Calculated properties

A two-dimensional crystal of monoclinic InSe [C2/m] (1 layer) was studied in PBE0@PBE, where its calculated bandgap energy equals 3.03 eV. When InSe (gamma, layered, R3m) is measured, the optical gap is 1.9 eV (few layers, 2 layers, photoluminescence). A two-dimensional crystal of ordered Sn₀.₇₅Ge₀.₂₅C was studied in PBE+D3(BJ), where its calculated bandgap energy equals 1.13 eV. Within PW91, the (110) facet of beta-CoAl (12.0 Å film) is found to have a calculated bandgap energy of 0.00 eV. Measurements on bulk CoAl (Pm-3m) find a band gap of 0 eV (metallic, no gap). Within LDA, Ge2SiN4 [R3m] is found to have a calculated bandgap energy of 2.00 eV. Within PBEsol, the (101) facet of BaCu₂As₂ [I4/mmm] (11.8 Å film) is found to have a calculated bandgap energy of 0.00 eV. Within r2SCAN, Si2CGe [R3m] is found to have a calculated bandgap energy of 0.00 eV. The (11-20) surface of InAlAsSb [R3m] (6.5 Å film) was studied in PW91, where its calculated bandgap energy equals 0.27 eV. The (112̄0) facet of SrAlGe [P6̄m2] (6.4 Å film) was studied in r2SCAN, where its calculated bandgap energy equals 0.00 eV. In experiments on bulk SrAlGe (P-6m2), the band gap is 0 eV (a metal, no gap). Within HSE06, the (112̄0) facet of Al₄P₂AsSb [R3m] (10.1 Å film) is found to have a calculated bandgap energy of 1.04 eV. Ca₄Sb₂Se [P6̄m2] was studied in HSE06@PBE, where its calculated bandgap energy equals 1.80 eV. sphalerite-type CdTe was studied in WC, where its calculated bandgap energy equals 0.61 eV. Measurements on it find a band gap of 1.49 eV (zincblende, single crystal, spectroscopic ellipsometry). The (110) surface of BN [F-43m] (7.6 Å film) was studied in PBE0@PBE, where its calculated bandgap energy equals 4.63 eV. Experimentally, bulk BN (zincblende, F-43m) has a band gap of 6.4 eV (300 K). Within PW91, the (001) facet of ε-CoSi (8.9 Å film) is found to have a calculated bandgap energy of 0.00 eV. Within HSE06@PBE, Ga4Te2SeS [Pm] is found to have a calculated bandgap energy of 1.03 eV. AuBe [P2₁3] was studied in PBEsol+D3(BJ), where its calculated bandgap energy equals 0.00 eV. Experimentally, AuBe (P213) has a band gap of 0 eV (a metal, no gap). The (101̄0) facet of Mg₂ZnO₃ [P3̄m1] (10.4 Å film) was studied in PBE (remark: doubtful: the gap is so narrow that the bands may be crossed or inverted), where its calculated bandgap energy equals 0.06 eV. Within HSE06@PBE, Li2MgC2O6 [P-1] is found to have a calculated bandgap energy of 6.62 eV. Within PBEsol+D3(BJ), the (100) facet of Ga₃Al₂P₂As₃ [Imm2] (8.0 Å film) (remark: doubtful: the k-points may have missed a band edge, or a crossing of bands) is found to have a calculated bandgap energy of 1.17 eV. Within WC, the (101̄0) facet of hcp Ag [P6₃/mmc] (4.9 Å film) is found to have a calculated bandgap energy of 0.00 eV. When bulk Ag (phase not stated) is measured, the band gap is 0 eV (a metal, no gap). Within HSE06@PBE, a two-dimensional crystal of Sn₂GeS₂Se₄ [Cm] (2 layers) is found to have a calculated bandgap energy of 0.88 eV. A two-dimensional crystal of ordered Hf₀.₅Zr₀.₅S₂ [C2/m] (1 layer) was studied in HSE06, where its calculated bandgap energy equals 1.91 eV. Within HSE06@PBE, the (010) surface of AlGaPAs [Pmc21] (20.4 Å film) is found to have a calculated bandgap energy of 1.69 eV. The (112̄0) facet of hexagonal diamond Si [P6₃/mmc] (3.8 Å film, hydrogen-capped) was studied in HSE06, where its calculated bandgap energy equals 3.90 eV. Experimentally, bulk Si (4H, P63/mmc) has an optical gap of 1.2 eV (single crystal). Within PBE, Zn₂SnGeN₄ [Pc] is found to have a calculated bandgap energy of 0.78 eV. Zn₃Sb₂P₄ [P4̄3m] was studied in RPBE, where its calculated bandgap energy equals 0.00 eV. Within PBE0, AcOBr [P4/nmm] is found to have a calculated bandgap energy of 6.20 eV. ordered Al₀.₅In₀.₅N [P4/mmm] was studied in HSE06@PBE, where its calculated bandgap energy equals 2.16 eV. Experimentally, Al0.5In0.5N (alloy, wurtzite, P63mc) has an optical gap of 2.56 eV (film, sputtered on sapphire, degenerate n-type 10^20-10^21 cm-3, Burstein-Moss shifted). Within PBE0@PBE, rock-salt BaS is found to have a calculated bandgap energy of 3.75 eV. Experiment gives it a band gap of 3.8 eV (rock salt). CdBiS₂Br [C2/m] was studied in HSE03, where its calculated bandgap energy equals 2.36 eV. The (112̄0) facet of AlCu₂InO₄ [P3̄m1] (7.8 Å film) was studied in HSEsol, where its calculated bandgap energy equals 1.48 eV. The (001) facet of rock-salt ZrC (9.4 Å film) was studied in optB88-vdW, where its calculated bandgap energy equals 0.00 eV. The (11-20) surface of InGa3AlP5 [R3m] (3.9 Å film) was studied in PBEsol, where its calculated bandgap energy equals 1.85 eV.